Q: What does MACE-MPA-0 (machine-learned potential) give for cubic nickel disilicide (Fm-3m) ((001)-plane biaxial strain: +2.4%)?
A: The energy relative to the unstrained cell is 8.620 meV/atom and the mean in-plane stress, positive in tension is 4.228 GPa.

Task: estimate the vdW-DF-cx result for rhombohedral cadmium metastannate (R32).
Answer: computed smallest direct gap 0.615 eV
In the lab, CdSnO3 (Pnma) shows a band gap of 3.0 eV (powder).

Task: estimate the PBE result for a sheet of SnMgO2 (remark: doubtful).
Answer: electron affinity 1.26 eV

Q: What does PET-MAD-S 1.6 (machine-learned potential) give for monoclinic B2NAs (Pm) (+1.5% shear, axes [001] and [010]) (remark: doubtful: it relaxed to a cell whose proportions differ from the given one's by over 8%)?
A: The energy relative to the unstrained cell is 1.310 meV/atom and the shear stress is 2.612 GPa.

Q: What does PBEsol give for Heusler Li2NaSb?
A: The volume is 19.5 Å³ per atom.

Q: What does PBE+D3(BJ) give for trigonal RuSbBr6 (P-31m) (constrained to the RuIrBr6 lattice)?
A: The net magnetic moment is 0.10 μB per atom.

Task: estimate the LDA result for hexagonal CoCu (P-6m2) (+2% [11-20] uniaxial strain).
Answer: net magnetic moment 0.79 μB per atom

Task: estimate the PBE result for CrAs (P63/mmc).
Answer: density 6.496 g/cm³, mean distance to the nearest neighbour 2.533 Å, lattice constant a 3.649 Å, lattice constant c 5.628 Å and mean distance from the Cr site to its 8 nearest neighbours 2.603 Å
Measurements on CrAs (B31 (MnP type), Pnma) find a density of 6.81 g/cm³.